{"formula": "Hf2Ti2O", "sg": "P4/mmm", "xc": "PBEsol", "ΔH_f [eV/atom]": -1.11}
{"formula": "hcp lutecium", "case": "+2% biaxial strain parallel to (11-20)", "xc": "r²SCAN", "DOS within ~0.2 eV of E_F [states/eV per atom]": 1.728, "average band velocity magnitude at E_F [10⁵ m/s]": 2.878, "direction-averaged Drude plasma frequency [eV]": 3.959, "⟨ρλ⟩ (orientational average) [10⁻¹⁶ Ω m²]": 10.24, "energy difference ΔE with respect to the unstrained lattice [meV atom⁻¹]": 7.537, "average in-plane stress (tensile positive) [GPa]": 1.849}
{"formula": "HgI2Br", "sg": "P1", "xc": "rVV10", "VRH shear modulus G [GPa]": 4.60, "modulus of elasticity (Hill average) [GPa]": 12.42, "highest zone-center phonon frequency of the computed cell [cm^-1]": 205.6, "Poisson's ratio from the Hill-averaged bulk and shear moduli": 0.349}
{"formula": "HfTiSi", "sg": "P4/nmm", "xc": "PBEsol", "softest optical mode frequency at q = 0 (negative if unstable) [cm^-1]": 108.3}
{"formula": "ZrCrN", "sg": "P4/nmm", "xc": "HSE06", "ΔH_f [eV/atom]": -0.80}
{"formula": "KBaI3", "sg": "Cmcm", "xc": "r²SCAN", "ΔH_f [eV/atom]": -2.05}
{"formula": "half-Heusler MgPtSb", "xc": "PBEsol", "DOS within ~0.4 eV of E_F [states/eV per atom]": 0.425, "highest zone-center phonon frequency of the computed cell [cm^-1]": 247.2}
{"formula": "stannite-type CZGeS", "case": "-0.5% biaxial strain parallel to (001)", "xc": "HSE06", "average volume per atom [Å³/atom]": 18.8}
{"formula": "Ge5Si3", "sg": "Pm", "case": "+1.2% biaxial strain parallel to (001)", "xc": "Tersoff (force field)", "energy difference ΔE with respect to the unstrained lattice [meV atom⁻¹]": 3.509, "average in-plane stress (tensile positive) [GPa]": 2.129}
{"formula": "potassium germanium fluoride", "sg": "Fm-3m", "xc": "LDA", "CBM effective mass [m_0]": 0.62}
{"formula": "InGa3N2As2", "sg": "R3m", "xc": "PBEsol", "ΔH_f [eV/atom]": 0.05}
{"formula": "Pd3PtAg2S6", "sg": "P-3m1", "xc": "WC", "average volume per atom [Å³/atom]": 17.7}
{"formula": "In4AlP5", "sg": "R3m", "xc": "HISS", "calculated bandgap energy [eV]": 2.26, "lab value": "Al0.2In0.8P (P63mc): band gap = 1.8 eV (nanostructure, 300 K, broad cathodoluminescence peak assigned to the shell)"}
{"formula": "Nb4C3", "sg": "R3m", "xc": "PBEsol", "average volume per atom [Å³/atom]": 12.2}
{"formula": "Zn2SCl2", "sg": "P-3m1", "xc": "LDA+U", "calculated minimum direct band gap [eV]": 2.199}
{"formula": "BaCaGa", "sg": "P-1", "xc": "HSE06", "calculated bandgap energy [eV]": 0.00}